Calculated properties

HSE06+BSE gives LiF (space group Fm-3m) a binding energy E<sub>b</sub> of the lowest-energy direct exciton of 2.400 eV, an E<sub>X</sub> (lowest bright state) of 9.119 eV and an index of refraction n at a wavelength of 589 nm accounting for electron-hole attraction of 1.476. Measurements on it find an exciton binding of 1.6 eV (an estimate from experimental data aided by calculation) and a refractive index of 1.392 (single crystal, visible).
PET-OMat-S (machine-learned potential) predicts that trigonal ordered Sc<sub>0.25</sub>Ga<sub>0.5</sub>Al<sub>0.25</sub>N (space group P3m1) (under biaxial strain of -4.5% in the (0001) plane, other dimensions fixed) has a strain-induced change in total energy of 67.86 meV per atom and a direction-averaged in-plane stress σ<sub>ip</sub> (positive for tension) of -21.78 GPa.
rev-vdW-DF2 predicts that monoclinic AlBN<sub>2</sub> (space group Cm) (under biaxial strain of +1% in the (010) plane, other dimensions fixed) has a mean nearest-neighbour distance of 1.600 Å, a shortest Al–X distance (X in the first shell) of 1.880 Å and a distance from aluminum to the furthest atom in its first coordination sphere of 2.147 Å.
r2SCAN gives hexagonal tungsten disilicide (space group P6<sub>2</sub>22) (remark: doubtful: the gap is so narrow that the bands may be crossed or inverted) a calculated direct gap E<sub>g</sub>,dir of 0.824 eV.
PBEsol predicts that rhombohedral ordered In<sub>0.2</sub>Ga<sub>0.2</sub>Al<sub>0.6</sub>N (space group R3m) (biaxially strained by +1.5% in the (0001) plane) has a strain-induced change in total energy of 6.260 meV per atom and a direction-averaged in-plane stress σ<sub>ip</sub> (positive for tension) of 5.778 GPa.
r2SCAN gives Zr2RuIn (space group P4/mmm) (at 16 GPa) a lowest optical-branch frequency at the BZ center (negative for an imaginary mode) of 104.7 cm-1.
LDA predicts that tetragonal MgAgZn<sub>2</sub> (space group I-4m2) has a D(E) averaged from about 0.2 eV below to about 0.2 eV above E<sub>F</sub> of 0.233 states/eV per atom and a mean Fermi speed of 10.77 10⁵ m/s.
rVV10 predicts that Zr2SnPtSe8 (space group P3m1) (remark: without LO-TO splitting) has an ω<sub>max</sub>(Γ) of 242 cm-1.
MACE-MPA-0 (machine-learned potential) predicts that WSiC2 (space group Pmn21) has a G<sub>H</sub> of 89.37 GPa, a Young's modulus (Voigt–Reuss–Hill average) of 230.4 GPa, a ν<sub>VRH</sub> of 0.289, a longitudinal sound speed in the polycrystalline material of 5.946 km/s, a shear sound speed (polycrystalline) of 3.238 km/s and an elastic Debye temperature θ<sub>D</sub> of 476.5 K.
optB86b-vdW predicts that tetragonal Pt<sub>2</sub>CuAl (space group P4/mmm) has a volume of 13.9 Å³ per atom.
PBEsol predicts that monoclinic CuAlGaS<sub>3</sub>Br (space group Cm) (shear strain of +3% between the [001] and [010] directions) (remark: without LO-TO splitting) has an ω<sub>max</sub>(Γ) of 449 cm-1.
LDA predicts that rhombohedral ordered Mg<sub>0.8</sub>Cd<sub>0.2</sub>Te (space group R3m) has a formation energy of -0.73 eV atom⁻¹.
r2SCAN predicts that rocksaline MgMoN<sub>2</sub> (biaxially strained by +2% in the (0001) plane) has a strain-induced change in total energy of 16.30 meV per atom and a direction-averaged in-plane stress σ<sub>ip</sub> (positive for tension) of 13.22 GPa.
PBEsol+DMFT gives cubic PtNiSi (space group F-43m) a calculated band gap of 0.00 eV. In experiments on PtNiSi (P-62m), the band gap is 0 eV (metallic, no gap).
AM05 predicts that Ba3Ca3BiSb2H3 (space group R32) has a harmonic average of the effective mass of holes over crystal directions of 0.790 mₑ and an E<sub>mix</sub> (ref. BaCaBiH and BaCaSbH, both P-6m2) of 0.496 meV per atom.
PBEsol+D3(BJ) predicts that tetragonal CdZnSnSe<sub>4</sub> (space group I-4) has a formation energy of -0.43 eV atom⁻¹.
LDA gives monoclinic ordered AlP<sub>0.4</sub>As<sub>0.6</sub> (space group C2) a harmonic average of the effective mass of holes over crystal directions of 0.271 mₑ.
r2SCAN predicts that monoclinic Ag<sub>2</sub>HgGeS<sub>3</sub>Se (space group Cm) has a lowest optical-branch frequency at the BZ center (negative for an imaginary mode) of 18.70 cm-1.
PET-OMat-S (machine-learned potential) predicts that rhombohedral GaGeSb<sub>2</sub> (space group R-3m) has a formation energy of 0.10 eV atom⁻¹.
SOGGA predicts that orthorhombic Hf<sub>3</sub>Ti<sub>3</sub>Mo<sub>2</sub>WCu<sub>3</sub> (space group Imm2) has a formation energy of -0.05 eV atom⁻¹.
PBEsol predicts that tetragonal EuTi<sub>2</sub>Ir<sub>2</sub> (space group I4/mmm) has a formation energy of -0.70 eV atom⁻¹.
r2SCAN predicts that YCuRh2C (space group P4/mmm) has a mass density of 8.678 g/cm³, a mean nearest-neighbour distance of 2.232 Å, a unit-cell parameter a of 4.172 Å, a c lattice constant of 4.071 Å and a mean distance between the copper site and the 2 closest atoms of 2.036 Å.
PBEsol gives rhombohedral ordered Cd<sub>0.75</sub>Hg<sub>0.25</sub>S<sub>0.5</sub>Se<sub>0.5</sub> (space group R3m) (shear strain of +2.25% between the [0001] and [11-20] directions) a strain-induced change in total energy of 0.569 meV per atom and a shear stress τ of 0.306 GPa.
r2SCAN predicts that tetragonal HgGaS<sub>2</sub> (space group I4/mcm) (in the InGaS<sub>2</sub> lattice) (remark: without LO-TO splitting) has an ω<sub>max</sub>(Γ) of 352 cm-1.
r2SCAN predicts that tetragonal AgMg<sub>2</sub>BO<sub>4</sub> (space group I-42m) (remark: without LO-TO splitting) has an ω<sub>max</sub>(Γ) of 856 cm-1.
r2SCAN gives cubic cesium zirconium iodide a lowest optical-branch frequency at the BZ center (negative for an imaginary mode) of 14.58 cm-1.
LC-ωPBE predicts that rhombohedral ScTl<sub>2</sub>InCl<sub>6</sub> (space group R3) (-3% uniaxial strain parallel to [1-100]) has a calculated band gap of 8.40 eV.
r²SCAN+D3(BJ)-ATM predicts that Na2MgSnSe4 (space group I-4) has a volume of 28.5 Å³ per atom.
HSE06 gives rhombohedral cadmium cyanamide (CdCN<sub>2</sub>) (space group R-3m) (-0.75% uniaxial strain parallel to [11-20]) a calculated direct gap E<sub>g</sub>,dir of 3.700 eV.
HSE06 predicts that Mg2Si2PSb3 (space group C2) has a volume of 27.4 Å³ per atom.
HSE03 predicts that tetragonal Mg<sub>2</sub>ZnO<sub>3</sub> (space group I4/mmm) (external pressure of 16 GPa) has a calculated band gap of 4.53 eV.
HSE06 predicts that trigonal MoCu<sub>2</sub>Au<sub>2</sub> (space group P-3m1) has a calculated band gap of 0.00 eV.